Cs2CoS2 (Ibam) / PBE / volume 32.5 Å³/atom
InGaN2 (P3m1), (11-20) face, 5.0 Å film / r2SCAN+D4 (remark: doubtful: it includes the strain energy of another functional's geometry) / γ_surf 1.76 J/m²
zinc-blende GaN (F-43m) / PET-MAD-S 1.6 (machine-learned potential) / arithmetic mean of the Voigt and Reuss shear moduli 110.1 GPa / E_Hill 276.6 GPa / stiffness matrix element C11 273.9 GPa / stiffness matrix element C12 147.1 GPa / stiffness matrix element C44 159.2 GPa / Poisson's ratio (Voigt–Reuss–Hill average) 0.257; vs expt.: C11 = 285 GPa (4.7 K, picosecond acoustics); GaN (F-43m): Young's modulus = 293 GPa (film, Berkovich nanoindentation), C12 = 149 GPa (film, 515 nm, 295 K, surface Brillouin scattering), C44 = 157.7 GPa (film, 515 nm, 295 K, surface Brillouin scattering); GaN (P63mc): Poisson's ratio = 0.183 (298 K); GaN (wurtzite, P63mc): shear modulus = 121 GPa (single crystal, indentation)
MgLa6In (P1) / PBE / unit-cell parameter a 3.751 Å / unit cell dimension b 6.846 Å / unit-cell edge length c 11.13 Å / density ρ 5.975 g/cm³ / nearest-neighbor distance averaged over all atoms 3.409 Å / average distance d_avg from In to the 12 nearest atoms 3.573 Å
NbCoNiSi2 (I-4m2) / PBEsol / DOS within ~0.2 eV of EF 0.660 states/eV per atom / electron spin polarization in an energy window around EF 14.17 % / largest on-site spin moment 0.168 μB
beta-trigermanium tetranitride (P6_3/m), (0001) face, 4.7 Å film / PET-OMAD-S+D3(BJ) (machine-learned potential) / γ_surf 2.45 J/m²
NiFe (R-3m), (11-20) face, 5.0 Å film / PBE / DOS within ~0.2 eV of EF 1.112 states/eV per atom / electron spin polarization in an energy window around EF -66.79 % / largest on-site spin moment 2.961 μB
InGaAlN3 (Cm), S substituting for N (next to 3 Ga and 3 In), under +1.5% of biaxial strain in the (11-20) plane, 16.7% S / optB88-vdW / calculated E_gap (HOMO-LUMO) 0.000 eV